First-principles data

We ran MACE-MPA-0 (machine-learned potential) on NaMgBO₃ (space group C2/c) and found that its average volume per atom is 10.4 A^3/atom. In experiments on it, the volume is 10.02 Å³/atom (295 K, diffraction).
We ran DFT-PBEsol on Au₂PdIn₃Sn₆ (space group Cm) (-0.75% (100) biaxial strain) and found that its average volume per atom is 24.8 A^3/atom.
We ran DFT-PBE on Sr3GaN3 (space group P63/m) (remark: doubtful: it includes the strain energy of another functional's geometry) and found that its formation enthalpy is -0.86 eV per atom.
When NbWMo₅ (space group Fmm2) (ε_[001] = -0.8%, uniaxial) is calculated with DFT-PBEsol, the average volume per atom is 15.6 A^3/atom.
We ran DFT-PBE on LaB2 (space group P6/mmm) and found that its average DOS within approximately ±0.2 eV of the Fermi level is 0.562 states/eV per atom and its average vF is 5.335 10⁵ m/s.
When Pb₂ZrSnO₆ (space group Pmm2) (+0.5% (001) biaxial strain) is calculated with DFT-PBE, the maximum first-shell Zr–neighbour separation r_max is 2.241 Å and the out-of-plane strain normal to (001) is -0.488 %.
When WMo₇N₈ (space group P2/m) (uniaxial ε_[100] = +3%, ε⊥ = 0) is calculated with DFT-PBE, the average DOS within approximately ±0.4 eV of the Fermi level is 0.433 states/eV per atom, the elastic strain energy is 16.15 meV per atom and the tension-positive uniaxial stress is 16.48 GPa.
When Ga₂PSb (space group P4/mmm) is calculated with DFT-r2SCAN, the formation enthalpy is 0.14 eV per atom.
We ran DFT-PBE on SrHfCu2Sb4 (space group P4mm) (at 2 GPa) and found that its lattice parameter a is 4.268 Å, its c lattice constant is 10.01 Å, its crystal density is 8.011 g/cm³, its ⟨dNN⟩ is 2.866 Å, its shortest Cu–X distance (X in the first shell) is 2.625 Å and its maximum first-shell Cu–neighbour separation r_max is 2.663 Å.
When SiSn (space group Cm) (ε_[010] = -0.75%, uniaxial) is calculated with GFN1-xTB (tight binding), the elastic strain energy is 0.393 meV per atom and the tension-positive uniaxial stress is -0.514 GPa.
When a sheet of SnZnS2 is calculated with DFT-PBEsol (remark: doubtful), the conduction band minimum below the vacuum level is 4.96 eV.
We ran PBE+D2 on a sheet of Al6Se5S (+2% biaxial strain in its plane) and found that its computed electronic band gap is 1.95 eV.